DFT results

formula, symmetry, system, functional, remark, result, measured
D024 ZrPd3, -, -, r²SCAN+rVV10, -, E_f -0.9 eV atom⁻¹, "formation enthalpy -338 kJ/mol, or -0.875 eV per atom"
pyrite iron(II) disulfide, -, -, PBE+D3, -, B0 171 GPa, "bulk modulus 139.5 GPa (pyrite, 298 K)"
rock-salt thulium monotelluride, -, 4f in valence, PBE+U, "of the electrons alone, at long wavelengths", optical refractive index 2.85; birefringence Δn 0.000, -
rubidium lead chloride (RbPb2Cl5), "P21/c, monoclinic", structure relaxed with r2SCAN+rVV10, HISS, -, calculated band gap 5.0 eV, band gap 4.83 eV (monoclinic)
scheelite-type strontium tungstate, -, -, DFT (r2SCAN), the highest of several in any direction, Γ-point LO phonon wavenumber 905 cm-1, -
X2 phase YSO, -, -, DFT-PBE, -, electronic part of the relative permittivity (εel) 3.48, "electronic permittivity 3.12 (middle principal value, infrared generalized ellipsometry)"
Cs2CO3 (cesium carbonate), "P21/c, monoclinic", -, PBE0, -, E_f -1.8 eV atom⁻¹, "formation enthalpy -1119 kJ/mol, or -1.933 eV/atom (298 K)"
osbornite (titanium nitride), -, -, BLYP, -, magnetization M 0.0 μ_B/atom, -